LiRhSe2 in #164 / r2SCAN+rVV10 / hole effective mass (harmonic mean over directions): 0.783 m₀
ordered AlP0.4As0.2Sb0.4 in #44, at 1.5 GPa / mBJ / hole effective mass (harmonic mean over directions): 0.311 m₀
Cd5BeS5Se in Cm / DFT (LDA) / hole effective mass (harmonic mean over directions): 0.327 m₀
ordered Rb0.5K0.5Br0.5I0.5 in #123 / DFT (LDA) / hole effective mass (harmonic mean over directions): 1.070 m₀ / shear modulus (VRH average): 7.82 GPa / VRH-averaged elastic modulus E: 20.28 GPa / C11: 27.84 GPa / C12: 19.38 GPa
CuZnAlSe3 in Cm / SG4 (remark: doubtful) / hole effective mass (harmonic mean over directions): 0.268 m₀
C12H6N2O2S in P21/c, at 2 GPa / rVV10 (remark: doubtful: the cell isn't fully relaxed) / hole effective mass (harmonic mean over directions): 2.551 m₀
NaAlSiS4 in #82 / vdW-DF2 (remark: doubtful) / hole effective mass (harmonic mean over directions): 1.931 m₀
Ag2CdSiS2Se2 in #5, -1.6% biaxial strain in the (001) plane / mBJ / hole effective mass (harmonic mean over directions): 1.223 m₀
Ti3Si2GeN8 in #8, at 10 GPa / DFT-r2SCAN (remark: doubtful) / hole effective mass (harmonic mean over directions): 0.789 m₀
Bi2O2Se in I4/mmm, +1.5% shear strain between [001] and [100] / DFT-PBEsol (remark: doubtful) / hole effective mass (harmonic mean over directions): 0.468 m₀; vs measured: unstrained Bi2O2Se (I4/mmm): hole mass 2.41 m_e (single crystal, longitudinal, ARPES)
C18H10Se2 in #14 / rVV10 / hole effective mass (harmonic mean over directions): 1.124 m₀ / shear modulus (VRH average): 4.87 GPa / VRH-averaged elastic modulus E: 13.14 GPa / ν_VRH: 0.351
K2AgAuTe2 in C2/m / DFT-r2SCAN / hole effective mass (harmonic mean over directions): 0.679 m₀
PbZnTe2 in R3m, +2% biaxial strain in the (0001) plane, other dimensions held / optB88-vdW / hole effective mass (harmonic mean over directions): 0.459 m₀
LaLuGeN2O2 in #156 / DFT-r2SCAN / hole effective mass (harmonic mean over directions): 1.653 m₀
InSH in Pm, +2% uniaxial strain along [001] / rev-vdW-DF2 / hole effective mass (harmonic mean over directions): 2.285 m₀ / elastic strain energy: 1.263 meV atom⁻¹ / stress along the uniaxial loading direction (positive for tension): 0.967 GPa
AgAlSe2O8 in C2/m, at 2 GPa / DFT-HSE06 (remark: doubtful) / hole effective mass (harmonic mean over directions): 4.685 m₀
Cs2PbCl5Br in #107 / DFT-r2SCAN (remark: doubtful) / hole effective mass (harmonic mean over directions): 1.451 m₀
CdZn4Se3Te2 in Cm, -0.8% biaxial strain in the (001) plane / DFT-HSE06 (remark: doubtful) / hole effective mass (harmonic mean over directions): 0.475 m₀
Al2B4As3PSb2 in #8, +3% uniaxial strain along [010] / DFT-PBEsol (remark: doubtful: the gap is so narrow that the bands may be inverted) / hole effective mass (harmonic mean over directions): 0.262 m₀
ordered Cd0.75Mg0.25S0.5Te0.5 in #25, +0.8% biaxial strain in the (100) plane / DFT-r2SCAN / hole effective mass (harmonic mean over directions): 0.346 m₀ / elastic strain energy: 0.727 meV atom⁻¹ / avg. in-plane stress (+ = tension): 0.598 GPa
Cs2AgBr7 in I4/mmm / DFT-PBEsol (remark: doubtful) / hole effective mass (harmonic mean over directions): 0.289 m₀
CuBGeS4 in I-4 / WC (remark: doubtful) / hole effective mass (harmonic mean over directions): 0.476 m₀
AgCdAsS4 in #82 / DFT-r2SCAN / hole effective mass (harmonic mean over directions): 0.864 m₀ / shear modulus (VRH average): 10.24 GPa / VRH-averaged elastic modulus E: 27.65 GPa / C11: 40.45 GPa / C12: 19.80 GPa
C5H8Te3 in #15 / DFT (LDA) / hole effective mass (harmonic mean over directions): 1.310 m₀